Q: What does rVV10 give for W$_{2}$SnSe$_{3}$S$_{2}$Te in Cm, No. 8?
A: The calculated band gap E$_{g}$ is 0.0 eV.

Task: estimate the HSE06 hybrid DFT result for CsBiSeTe in R3m.
Answer: calculated band gap E$_{g}$ 1.6 eV

Q: What does DFT (PBEsol) give for Hf$_{3}$TiCN$_{3}$ in P4/mmm, No. 123?
A: The calculated band gap E$_{g}$ is 0.0 eV.

Task: estimate the HSE06 hybrid DFT result for Ti$_{3}$Nb$_{3}$Si$_{4}$ in Amm2, No. 38.
Answer: calculated band gap E$_{g}$ 0.0 eV

Q: What does DFT-LDA give for RuCu$_{2}$Al$_{4}$ in I4/mmm, No. 139?
A: The calculated band gap E$_{g}$ is 0.0 eV.

Q: What does rev-vdW-DF2 give for orthorhombic SiS2 in Ibam (+1.8% shear strain between [100] and [010])?
A: The calculated band gap E$_{g}$ is 2.5 eV.

Task: estimate the DD-r2SCANH result for Rb$_{2}$KTlI$_{4}$ in P2/m, No. 10.
Answer: calculated band gap E$_{g}$ 5.6 eV

Q: What does DFT (PBEsol) give for CSi$_{9}$ in R3m, No. 160?
A: The calculated band gap E$_{g}$ is 0.0 eV.

Task: estimate the mTASK result for In3GaP4 in Pmm2.
Answer: calculated band gap E$_{g}$ 2.0 eV
In the lab, In0.75Ga0.25P (P63mc) shows a band gap of 1.6 eV (nanostructure, 10 K, photoluminescence assigned to band-to-band emission).

Q: What does DD-PBE0 give for BePbZnCdS$_{4}$ in I-4, No. 82?
A: The calculated band gap E$_{g}$ is 1.9 eV.

Q: What does DSH give for PbBiO$_{2}$I in I4mm, No. 107?
A: The calculated band gap E$_{g}$ is 2.9 eV.
Experimentally, PbBiO2I (alloy, I4/mmm) has a band gap of 2.34 eV (optical absorption).

Q: What does DFT-LDA give for Pb$_{2}$Sn$_{2}$Se$_{2}$TeS in Cm, No. 8 (+1.6% [010] uniaxial strain)?
A: The calculated band gap E$_{g}$ is 0.2 eV.

Q: What does mBJ give for Al$_{2}$PSb in R3m, No. 160 (uniaxial ε_[0001] = +2.25%, ε$_{⊥}$ = 0)?
A: The calculated band gap E$_{g}$ is 1.0 eV.

Q: What does QSGW give for K2MgCdP2 in P-4m2?
A: The calculated band gap E$_{g}$ is 2.0 eV.

Q: What does HSE06 hybrid DFT give for Pt$_{3}$Au in Cmmm, No. 65?
A: The calculated band gap E$_{g}$ is 0.0 eV.

Task: estimate the r2SCAN50 result for In$_{2}$S$_{3}$ in C2/m, No. 12.
Answer: calculated band gap E$_{g}$ 4.2 eV
As measured, In2S3 (I41/amd) has a band gap of 2.1 eV.

Task: estimate the HSE06 hybrid DFT result for LuScN2 in R3m.
Answer: calculated band gap E$_{g}$ 0.8 eV

Task: estimate the r2SCAN+D3(BJ)-ATM result for Zn$_{2}$Sc$_{3}$InO$_{8}$ in R-3m, No. 166 (same cell size and shape as Zn$_{2}$Al$_{3}$InO$_{8}$).
Answer: calculated band gap E$_{g}$ 3.8 eV

Q: What does HISS give for RuB in Immm, No. 71?
A: The calculated band gap E$_{g}$ is 0.0 eV.

Q: What does HSE06 hybrid DFT give for theta-TaN in P-6m2, No. 187?
A: The calculated band gap E$_{g}$ is 0.0 eV.
As measured, TaN (ε, hexagonal B35) has a band gap of 0 eV (a metal, no gap).

Q: What does r2SCAN meta-GGA give for MgBeCd$_{4}$Se$_{2}$Te$_{4}$ in C2, No. 5?
A: The calculated band gap E$_{g}$ is 1.4 eV.

Task: estimate the LMBJ result for In2TeS4 in C2/m (-2.25% biaxial strain in the (001) plane, other dimensions held).
Answer: calculated band gap E$_{g}$ 1.7 eV

Task: estimate the r2SCAN meta-GGA result for Mg$_{2}$SiO$_{4}$ in Cmc2$_{1}$, No. 36 (biaxially strained by +1.2% in the (001) plane).
Answer: calculated band gap E$_{g}$ 5.5 eV
Experimentally, unstrained Mg2SiO4 (forsterite, Pnma) has an optical gap of 7.5 eV (single crystal, onset of absorption, possibly excitonic, band gap may be higher, optical transmission).

Q: What does HISS give for V$_{4}$ReMo$_{3}$ in Fmmm, No. 69?
A: The calculated band gap E$_{g}$ is 0.0 eV.

Task: estimate the HSE06+D3(BJ) result for HfS$_{2}$ in R-3m, No. 166.
Answer: calculated band gap E$_{g}$ 1.8 eV
In the lab, HfS2 (1T octahedral layered, P-3m1) shows a band gap of 1.96 eV.

Q: What does PBEsol+D3 give for RbInO$_{2}$ in R-3m, No. 166?
A: The calculated band gap E$_{g}$ is 2.2 eV.

Q: What does v2-sregTM give for W$_{3}$ZrTi$_{2}$N$_{6}$ in P4/mmm, No. 123?
A: The calculated band gap E$_{g}$ is 0.0 eV.

Task: estimate the DFT (PBEsol) result for WZ InP.
Answer: calculated band gap E$_{g}$ 0.7 eV
In experiments on InP (P63mc), the band gap is 1.42 eV (nanostructure, 300 K, photoluminescence).

Q: What does r2SCAN meta-GGA give for Al$_{2}$AsSb in P3m1, No. 156 (biaxially strained by -0.5% in the (0001) plane)?
A: The calculated band gap E$_{g}$ is 0.8 eV.

Task: estimate the RS-DDH result for PbGe2S6 in Fdd2 (remark: doubtful: the result may owe much to the strain of another method's geometry).
Answer: calculated band gap E$_{g}$ 1.4 eV

Q: What does HSE06 hybrid DFT give for NbPt in Amm2 (+1% uniaxial strain along [001])?
A: The calculated band gap E$_{g}$ is 0.0 eV.
Experiment gives unstrained NbPt (phase not stated) a band gap of 0 eV (a metal, no gap).

Q: What does r2SCAN meta-GGA give for Cu$_{2}$FeSiSe$_{4}$ in Fmm2, No. 42?
A: The calculated band gap E$_{g}$ is 0.6 eV.